Simulation summary

[r2SCAN meta-GGA] rock-salt indium phosphide, -1.5% [111] uniaxial strain: cell volume per atom = 20.6 A^3/atom [measured: unstrained InP (F-43m): volume = 25.27 Å³/atom (diffraction)]